Compound & Space group & System & Method & Remark & Result & lab value \\
\hline
wurtzite-derived Mg2SbN3 & Cmc21 & (100) surface, 10.3 Å film & hybrid DFT (HSE06) & - & specific surface energy 1.3 J m⁻² & - \\
Cu7BiO12 & Im-3 & neutral Cu vacancy (6-fold site), 40-atom cell, from the pure elements & DFT (PBEsol) & - & energy of formation 3.3 eV & - \\
Ca$_{3}$NiAl$_{3}$Si$_{2}$ & P-62m & - & PET-OMat-S (machine-learned potential) & without LO-TO splitting & maximum zone-center phonon frequency (no LO-TO splitting) 315 1/cm & - \\
MgCd$_{2}$ZnO$_{4}$ & C2/m & Cu replacing Cd (Cu$_{\mathrm{Cd}}$), 1 of 8 replaced & hybrid DFT (HSE06) & - & substitutional energy 1.1 eV & - \\
Al$_{2}$O$_{3}$ & C2/c & - & MACE-MPA-0 (machine-learned potential) & - & volume 12 Å^3/atom & Al2O3 (R-3c): volume 8.53 Å³/atom (diffraction) \\
NbMoSe2Te2 & P-6m2 & neutral Nb vacancy, 24-atom cell, from the pure elements & DFT-LDA & doubtful: it includes the strain energy of another functional's geometry & energy of formation 4.6 eV & - \\
LiTiPtGa & P4/nmm & - & DFT (r2SCAN) & - & volume 15 Å^3/atom & - \\
Ti3PtO & I4/mcm & - & DFT (PBEsol) & - & density of states N(E) averaged over approximately E$_{F}$ ± 0.4 eV 0.951 states/eV per atom; VRH shear modulus G 26.77 GPa; Young's modulus E in the Hill approximation 76.96 GPa; C11 270.6 GPa; C12 191.2 GPa; C13 170.3 GPa & - \\
LaTl$_{5}$S$_{4}$(100) surface & C2/m & 16.6 Å thin film & OFR2 & - & electron affinity (EA) 3.5 eV & - \\
Sc$_{3}$Sn$_{2}$Si$_{3}$ & P-62m & - & OFR2 & - & density of states N(E) averaged over approximately E$_{F}$ ± 0.4 eV 0.434 states/eV per atom & - \\
Pb$_{4}$Sn$_{2}$S$_{3}$Se$_{3}$ & Pmm2 & - & hybrid DFT (HSE06) & doubtful: the k-mesh, or the interpolation on it, may be too coarse & calculated widest band gap in the vicinity of the Fermi level 0.292 eV; calculated HOMO-LUMO gap 0.292 eV & - \\
Ga$_{4}$NP$_{2}$As & Cm & O replacing P (O$_{\mathrm{P}}$) (site 2 of 2), 1 of 8 replaced & MACE-MPA-0 (machine-learned potential) & - & substitutional energy -1.9 eV & - \\
TaPt$_{3}$Se$_{6}$Te$_{2}$ & P3m1 & neutral Se vacancy (V$_{\mathrm{Se}}$) (site 1 of 6), 36-atom supercell & DFT-LDA & - & density of states N(E) averaged over approximately E$_{F}$ ± 0.4 eV 0.352 states/eV per atom & - \\
ZrTi2H4 & Fd-3m & Sn substituting for Ti, 1 in 16 & hybrid DFT (HSE06) & doubtful: it includes the strain energy of another functional's geometry & substitutional energy -0.5 eV & - \\
Co2FeAl & Fm-3m & W substituting for Co, 1 in 16 & DFT (r2SCAN) & - & density of states N(E) averaged over approximately E$_{F}$ ± 0.4 eV 0.385 states/eV per atom; spin polarization around the Fermi energy -5.13 %; total magnetic moment per cell 37.45 Bohr magnetons; maximum local spin moment 2.992 Bohr magnetons & - \\
CaLa$_{2}$Ni$_{4}$Ga$_{2}$(010) surface & C2/m & 6.2 Å thin film & hybrid DFT (HSE06) & - & WF 2.9 eV & - \\
Bi$_{2}$SnMg(110) & I$\bar{4}$2d & slab thickness = 9.5 Å & HSEsol & - & electron affinity (EA) 4.1 eV & - \\
Ru$_{3}$RhAl$_{4}$(100) surface & I4/mmm & 10.5 Å thin film & hybrid DFT (HSE06) & - & WF 4.8 eV & - \\
L12 TaCo3 & Pm-3m & Fe substituting for Ta, 1 in 8 & v2-sregTM & - & density of states N(E) averaged over approximately E$_{F}$ ± 0.4 eV 0.914 states/eV per atom; spin polarization around the Fermi energy -42.65 %; total magnetic moment per cell 20.53 Bohr magnetons; maximum local spin moment 2.850 Bohr magnetons & - \\
KH$_{2}$N(100) surface & P2$_{1}$2$_{1}$2 & 9.2 Å thin film & PBEsol+D3(BJ) & - & electron affinity (EA) 1.3 eV & - \\
Ti3Ru & Immm & (010) surface, 4.4 Å film & rMS-RPBEl & - & density of states N(E) averaged over approximately E$_{F}$ ± 0.2 eV 1.577 states/eV per atom & - \\
Ta$_{3}$Au$_{2}$(001) surface & I4/mmm & 15.2 Å thin film & DFT-LDA & - & density of states N(E) averaged over approximately E$_{F}$ ± 0.2 eV 0.761 states/eV per atom & - \\
CsRb3Tl2Cl10 & Pmm2 & - & DFT (PBEsol) & doubtful & hole effective mass (harmonic mean over directions) 1.657 m_e & - \\
perovskite SrIrO3 & Pnma & - & DFT (PBEsol) & - & volume 12 Å^3/atom & - \\